Computed values

EAM (force field) predicts that Ag2Ta3 [Fmmm] (remark: doubtful: it relaxed to a cell whose proportions differ from the given one's by over 8%) has a bulk modulus of 139 GPa. HSE06 gives a (111) film of Mn3Rh (about 8 Å thick) a density of states within about 0.2 eV of the Fermi level of 0.762 states/eV per atom. HSE06 predicts that the (100) facet of S2Te3Zn5 [I-4m2] (8.2-Å-thick slab) has a surface energy of 0.28 J/m². r2SCAN gives the (11-20) facet of Ag2Cu4Ni [R3m] (5.3-Å-thick slab) a mean distance to the nearest neighbour of 2.463 Å, a distance between the film's outermost nuclei of 4.511 Å and a shortest distance between two atoms of 2.315 Å. PBEsol gives the (11-20) facet of Mo2NiRu3 [P3m1] (5.4-Å-thick slab) a work function of 4.45 eV. PBEsol+DMFT gives Mn_Ni in NiO [R-3m] (1 in every 14 substituted) a largest lasting moment of a d shell in the paramagnet of 4.774 μB and a largest instantaneous moment of a d shell of 4.796 μB. HSE06+D3 gives B4S4SeTe3 [P1] a mean distance from Te to its nearest neighbour of 2.131 Å. PET-OMat-S (machine-learned potential) predicts that Au_Pt in Cu3Au-type CrPt3 (1 in every 24 substituted) has a substitution energy of 0.57 eV. HISS predicts that Se_F (site 1 of 3) in F5InZn [C2/c] (1 in every 20 substituted) has a theoretical widest gap near the Fermi level of 3.147 eV, a theoretical gap between filled and empty levels of 3.147 eV, a net spin moment of the cell of 1 μB and a largest spin moment on one atom of 0.644 μB. SevenNet-l3i5 (machine-learned potential) gives Sb_Te (site 1 of 2) in S3Se3Te2Zn8 [P3m1] (1 in every 6 substituted) a substitution energy of 1.16 eV. r2SCAN-L gives Ba4CaNb3O12 [Im-3m] a density of states within about 0.4 eV of the Fermi level of 0.285 states/eV per atom. HSE06+D3(BJ) predicts that NbS6Sn2 [R-3] has a density of states within about 0.4 eV of the Fermi level of 0.207 states/eV per atom. r2SCAN predicts that Zn_Fe (site 2 of 4) in Fe8TiY3 [Cm] (1 in every 24 substituted) (remark: doubtful) has a density of states within about 0.4 eV of the Fermi level of 0.627 states/eV per atom, a spin polarisation near the Fermi level of -45.48 %, a net spin moment of the cell of 40.57 μB and a largest spin moment on one atom of 2.653 μB. SG4 predicts that In3Ir [Pnma] has a theoretical band gap of 0.00 eV. Measurements on In3Ir (P42/mnm) find a band gap of 0 eV (metallic, no gap). BEEF-vdW gives the (110) facet of InMgSc3 [Cmcm] (9.1-Å-thick slab) a work function of 3.49 eV. r2SCAN gives Tl_In in BInIr3 [R-3m] (1 in every 7 substituted) a substitution energy of 1.53 eV. PBEsol gives V_S^{×} (site 1 of 3) in S3Se5Zn8 [R3m] (48-atom supercell, referenced to the pure elements) a defect formation energy of 3.69 eV. r2SCAN gives a neutral Cs vacancy (16-fold site) in Cs2Li4AsSb [Pmm2] (32-atom cell) a largest shift of a host atom of 0.173 Å. PBEsol predicts that Ag_Pd (8-fold site) in Ga4Pd3Y [P4/mmm] (with 8.33% silver) has a density of states within about 0.4 eV of the Fermi level of 0.462 states/eV per atom. PBEsol predicts that the (010) facet of Cd5S2SeTe2 [Cm] (6.5-Å-thick slab) has a surface energy of 0.34 J/m². PBEsol predicts that B_C in AuC2Cs [P4/mmm] (1 in every 32 substituted) has a net spin moment of the cell of 1 μB and a largest spin moment on one atom of 0.157 μB. r2SCAN+rVV10 gives the (001) facet of InKS [Cmcm] (12.0-Å-thick slab) a theoretical smallest direct gap of 1.174 eV. PET-OMAD-S (machine-learned potential) gives the (101) surface of Hf3RhCu2 [P4/mmm] (9.2 Å film) a surface energy of 1.90 J/m². PBEsol predicts that Se_S^{×} (next to 4 Pb and 2 Sn) in Pb6S3Se4Sn [P1] (28 atoms/cell) has a theoretical gap between filled and empty levels of 0.000 eV.